Simulation summary

When parascandolaite (F3KMg) is calculated with PBE0@PBE, the calculated min. direct gap is 10.27 eV.
When O4SnZr (I-4m2) is calculated with GW (G₀W₀@PBE), the calculated min. direct gap is 5.141 eV.
When SbSc3Se3Te3 (Pm) is calculated with r2SCAN+rVV10, the calculated min. direct gap is 1.226 eV.
When InGa3O6 (Cm) (-3% biaxial strain in the (010) plane) is calculated with B3LYP, the calculated min. direct gap is 3.859 eV. As measured, In0.5Ga1.5O3 (alloy, monoclinic beta-Ga2O3 type (dominant), C2/m) has a band gap of 4.55 eV (film).
We ran GGA-PBE on high-temperature Ge3Ru2 (-0.75% biaxial strain parallel to (001)) and found that its calculated min. direct gap is 0.388 eV. Experimentally, unstrained Ge3Ru2 (tetragonal (high-temperature), P-4c2) has a band gap of 0.34 eV (high-temperature phase, from resistivity, resistivity vs temperature).
When KNbO3 (Amm2) (+2% uniaxial deformation along [100], cell otherwise fixed) is calculated with GGA-PBE, the calculated min. direct gap is 2.920 eV.
We ran AM05 on O5TaV (I4mm) (remark: doubtful: the gap is so narrow that the bands may be crossed or inverted) and found that its calculated min. direct gap is 0.115 eV.
When ordered Sn0.5Ge0.5O2 (Pmn21) (under uniaxial strain of +0.5% in the [100] direction) is calculated with GLLB-SC, the calculated min. direct gap is 2.502 eV.
When CaPbTe2 (P4/mmm) (+2.4% biaxial strain in the (001) plane) is calculated with DFT-LDA, the calculated min. direct gap is 0.849 eV.
We ran SCAN on LaLuO8Ta2 (P2) (lattice fixed to that of YLuTa2O8) (remark: doubtful: the cell isn't fully relaxed) and found that its calculated min. direct gap is 4.687 eV.
When AlAs2CuP2 (C2) ((001) in-plane biaxial strain of -1.5%, no out-of-plane cell relaxation) is calculated with LAK, the calculated min. direct gap is 1.557 eV.
We ran HSE06@PBE on ordered W0.25Mo0.75O3 (Pm) and found that its calculated min. direct gap is 3.861 eV.
When ordered Sc0.5In0.25Al0.25N (Pmmm) is calculated with r2SCAN0, the calculated min. direct gap is 3.030 eV.
We ran LAK on rutile GeO2 (P42/mnm) (-1% biaxial strain parallel to (001)) and found that its calculated min. direct gap is 2.484 eV. When unstrained GeO2 (rutile, P42/mnm) is measured, the band gap is 4.6 eV.
When AgLiNbO6Ta (R3) (lattice fixed to that of NaLiTaNbO6) is calculated with GGA-PBEsol, the calculated min. direct gap is 2.069 eV.
When cubic GeI3K is calculated with WC, the calculated min. direct gap is 0.275 eV.
We ran PBE+D3(BJ) on SZn (P6422) and found that its calculated min. direct gap is 1.749 eV. Experiment gives SZn (β, zincblende, F-43m) a band gap of 3.84 eV.
When ordered Sc0.4In0.4Ga0.2N (R3m) is calculated with HSE06 hybrid DFT, the calculated min. direct gap is 2.627 eV.
When β-BiI (C2/m) (+0.5% uniaxial strain along [100]) is calculated with DFT-LDA, the calculated min. direct gap is 0.662 eV. When unstrained BiI (C2/m) is measured, the band gap is 0.09 eV (ARPES).
We ran PBE0 on Pb3SnTi2O9 (Cm) (-1% uniaxial strain along [010]) (remark: doubtful: the cell may not be fully relaxed) and found that its calculated min. direct gap is 4.683 eV.
We ran HSE06 hybrid DFT on ordered Hf0.5Ti0.5Se2 (I41/amd) and found that its calculated min. direct gap is 1.630 eV.
We ran revPBE on BiLi2NbO6 (R3) and found that its calculated min. direct gap is 0.150 eV.
When tetragonal BaO2 (I4/mmm) (+1.5% uniaxial strain along [110]) is calculated with HSE06@PBE, the calculated min. direct gap is 3.860 eV.
When pyrochlore Nb2O7Pb2 is calculated with HSE06@PBE, the calculated min. direct gap is 2.668 eV.